DFT results

In experiments on ThO2 (Fm-3m), the volume is 14.63 Å³/atom (diffraction). When fluorite thorium oxide is calculated with r²SCAN, the atomic volume is 14.7 Å3/atom.
We ran EAM (force field) on TiWCu (space group P4/nmm, No. 129) and found that its atomic volume is 15.4 Å3/atom.
We ran PBEsol on Ba2N2Br (space group C2/c, No. 15) (under uniaxial strain of -1.6% in the [100] direction) and found that its atomic volume is 23.8 Å3/atom.
We ran LDA on Sc2AsPO6 (space group R3m, No. 160) and found that its atomic volume is 13.7 Å3/atom.
We ran PET-OMat-S (machine-learned potential) on HfNbN2 (space group Pmmn, No. 59) and found that its atomic volume is 11.4 Å3/atom.
We ran r²SCAN on WRuAl2 (space group P4/mmm, No. 123) and found that its atomic volume is 14.5 Å3/atom.
When Li2HfF6 (P-31m) is measured, the volume is 11.06 Å³/atom (293 K, diffraction). We ran r2SCAN-L on lithium hexafluorohafnate (space group P-31m, No. 162) and found that its atomic volume is 10.7 Å3/atom.
We ran PBEsol on stannite Ag2ZnSiS4 and found that its atomic volume is 20.2 Å3/atom.
We ran PET-MAD-S 1.6 (machine-learned potential) on Nb3Mo5 (space group Cmmm, No. 65) and found that its atomic volume is 16.5 Å3/atom.
We ran PET-OMat-S (machine-learned potential) on TiMoGeSi3 (space group C2, No. 5) and found that its atomic volume is 14.3 Å3/atom.
When trititanium tetranitride (space group C2/m, No. 12) is calculated with r²SCAN, the atomic volume is 10.7 Å3/atom.
When LiYSeTe (space group R3m, No. 160) is calculated with PBEsol, the atomic volume is 24.8 Å3/atom.
Experiment gives BaIrF6 (R-3) a volume of 14.38 Å³/atom (293 K, diffraction). We ran SevenNet-l3i5 (machine-learned potential) on BaIrF6 (space group R-3m) and found that its atomic volume is 15.5 Å3/atom.
When PbZn3SeTe3 (space group Pmm2, No. 25) is calculated with r²SCAN, the atomic volume is 31.1 Å3/atom.
When Li2Ag2TiS4 (space group C222, No. 21) is calculated with HSE06, the atomic volume is 25.4 Å3/atom.
When Be2Si2PSb3 (space group C2) is calculated with PBEsol, the atomic volume is 22.0 Å3/atom.
As measured, V (Im-3m) has a volume of 13.72 Å³/atom (diffraction). We ran MEAM (force field) on bcc vanadium metal (initial symmetry R-3m) and found that its atomic volume is 13.9 Å3/atom.
We ran HSE06+D3(BJ) on WTiS2Se2 (space group P-6m2, No. 187) and found that its atomic volume is 18.5 Å3/atom.
Experiment gives TiIr (P4/mmm) a volume of 14.74 Å³/atom (diffraction). We ran r2SCAN+SOC on TiIr (space group P4/mmm) and found that its atomic volume is 14.9 Å3/atom.
As measured, unstrained WS2 (P63/mmc) has a volume of 17.68 Å³/atom (diffraction). We ran rev-vdW-DF2 on 2H-WS2 (space group P63/mmc) (+2% uniaxial strain along [1-100]) and found that its atomic volume is 18.2 Å3/atom.
Measurements on Pt3Ag (Pm-3m) find a volume of 14.83 Å³/atom (diffraction). When Pt3Ag (space group Cmmm, No. 65) is calculated with r²SCAN, the atomic volume is 15.6 Å3/atom.
When LuZrCu2Ga2 (space group P-6m2) is calculated with PET-MAD-S 1.6 (machine-learned potential), the atomic volume is 17.2 Å3/atom.
We ran SevenNet-l3i5 (machine-learned potential) on Sr2AuCu (space group Fm-3m, No. 225) and found that its atomic volume is 28.2 Å3/atom.
Measurements on VPt (P4/mmm) find a volume of 14.08 Å³/atom (diffraction). We ran BLYP on VPt (space group Pm-3m, No. 221) and found that its atomic volume is 16.1 Å3/atom.